DFT results

1. Ir3Co4 (space group Imm2): r2SCAN (remark: not the ground state) density of states within about 0.4 eV of the Fermi level 1.060 states/eV per atom, spin polarisation near the Fermi level -35.07 %, largest spin moment on one atom 2.066 μB
2. RhIrBaP2 (space group No. 119): r2SCAN volume 19.9 Å³ per atom
3. Ga2AlAsSe3 (space group Cm), (010) surface, 9.7 Å film: r2SCAN (remark: doubtful: the cell's symmetry or starting geometry may have kept it from a lower structure) ionization potential 5.45 eV
4. Ni3Ca2P4 (space group No. 115), substitutional Pt on the Ni site (site 1 of 3), 1 of 12 replaced: HSE06 density of states within about 0.4 eV of the Fermi level 0.322 states/eV per atom
5. TiZrHfTe6 (space group No. 156): r²SCAN+SOC density of states within about 0.4 eV of the Fermi level 0.345 states/eV per atom
6. ZnCd3S2Se2 (space group No. 35): r2SCAN lattice constant a 8.291 Å, lattice constant b 8.353 Å, lattice constant c 5.881 Å
7. Ga2Cu2ScY (space group No. 164), substitutional In on the Ga site, 1 of 12 replaced: PBEsol density of states within about 0.4 eV of the Fermi level 0.572 states/eV per atom
8. Ge2Si (space group No. 164): DD-RSH-CAM calculated widest gap near the Fermi level 0.855 eV, calculated gap between filled and empty levels 0.855 eV
9. Pd3B (space group No. 62): MS1 density of states within about 0.4 eV of the Fermi level 0.389 states/eV per atom
10. HgCd2Se2Te (100) (space group No. 44), slab thickness = 11.0 Å: HSE12+SOC calculated smallest direct gap 1.632 eV
11. NbCrN (space group P4/nmm), (110) surface, 8.5 Å film: HSE06 work function 3.70 eV
12. AlCu2Ti (space group No. 10), neutral Al-on-Cu antisite (next to 4 Al, 6 Cu and 2 Ti), 36-atom simulation cell, with respect to the elemental phases: MACE-MPA-0 (machine-learned potential) formation energy -0.48 eV
13. Ba2Pt2In (space group C2/c), (010) surface, 12.4 Å film: r2SCAN work function 2.64 eV
14. AlMo3W2N6 (space group No. 156): optB86b-vdW density of states within about 0.4 eV of the Fermi level 0.584 states/eV per atom
15. PuCaO4 (11-20) (space group No. 166), slab thickness = 5.8 Å: PBEsol mean distance to the nearest neighbour 2.057 Å, distance between the film's outermost nuclei 4.122 Å, shortest distance between two atoms 1.907 Å
16. NaBC (space group No. 187), substitutional Ga on the B site, 1 of 12 replaced: SevenNet-l3i5 (machine-learned potential) substitution energy 2.52 eV
17. Co2Fe (001) (space group No. 12), slab thickness = 7.9 Å: HSE06 density of states within about 0.2 eV of the Fermi level 0.372 states/eV per atom, spin polarisation near the Fermi level -41.54 %, largest spin moment on one atom 3.201 μB
18. Ba2SrTiAl2O9 (space group P-3m1): r2SCAN density 5.638 g/cm³, mean distance to the nearest neighbour 2.104 Å, lattice constant a 5.531 Å, lattice constant c 6.761 Å, mean distance from Sr to its 12 nearest neighbours 2.747 Å, mean distance from Ba to its 12 nearest neighbours 2.772 Å
19. InAu2Lu2 (100) (space group No. 127), slab thickness = 11.6 Å: HSE06 density of states within about 0.2 eV of the Fermi level 0.616 states/eV per atom
20. Hf2CSe (space group No. 160), substitutional Mo on the Hf site (site 1 of 2), 1 of 14 replaced: r2SCAN density of states within about 0.4 eV of the Fermi level 0.237 states/eV per atom
21. Au6Sr2Ge3 (space group No. 157), neutral Au vacancy defect (3-fold site), 33-atom simulation cell, with respect to the elemental phases: r2SCAN (remark: doubtful: a label or description may not fit the structure that was computed) formation energy 1.23 eV
22. Si8Se3S (space group No. 8): BEEF-vdW volume 24.1 Å³ per atom
23. NiZr4S8 (100) (space group No. 12), slab thickness = 4.2 Å: PBEsol+DMFT largest lasting moment of a d shell in the paramagnet 0.208 μB, largest instantaneous moment of a d shell 0.966 μB, mass enhancement of the quasiparticles 1.111
24. PbBiRu (space group No. 43): PBEsol+DMFT largest lasting moment of a d shell in the paramagnet 0.164 μB, largest instantaneous moment of a d shell 1.464 μB, mass enhancement of the quasiparticles 1.138
25. tantalum(IV) selenide (space group No. 64), freestanding sheet, 3 layers thick: TM work function 5.48 eV [expt.: TaSe2 (P63/mmc): work function = 5.5 eV (film, 4 layers, in-situ ultraviolet photoemission)]
26. ZnCa5O6 (space group No. 12), substitutional In on the Ca site (site 3 of 3), 1 of 20 replaced: WC calculated widest gap near the Fermi level 2.855 eV, calculated gap between filled and empty levels 0.000 eV
27. SnCu3 (10-10) (space group No. 194), slab thickness = 4.8 Å: r2SCAN work function 4.40 eV
28. Pt3Co, thin film exposing the (111) face, film thickness ~11 Å: r2SCAN work function 5.33 eV
29. cubic NbBaO3, substitutional Gd on the Nb site, 1 of 7 replaced: PBEsol density of states within about 0.4 eV of the Fermi level 0.223 states/eV per atom, spin polarisation near the Fermi level -1.35 %, net spin moment of the cell 6.949 μB, largest spin moment on one atom 6.799 μB
30. Co3Ru3Mo2 (space group No. 187), neutral Co vacancy defect, 24-atom simulation cell: rMS-RPBEl density of states within about 0.4 eV of the Fermi level 0.924 states/eV per atom
31. Co2MoTi3 (space group No. 65): optPBE-vdW net magnetic moment 0.07 μB per atom
32. V2Ta3C5 (space group No. 12): r2SCAN lattice constant a 10.24 Å, lattice constant b 3.083 Å, lattice constant c 7.564 Å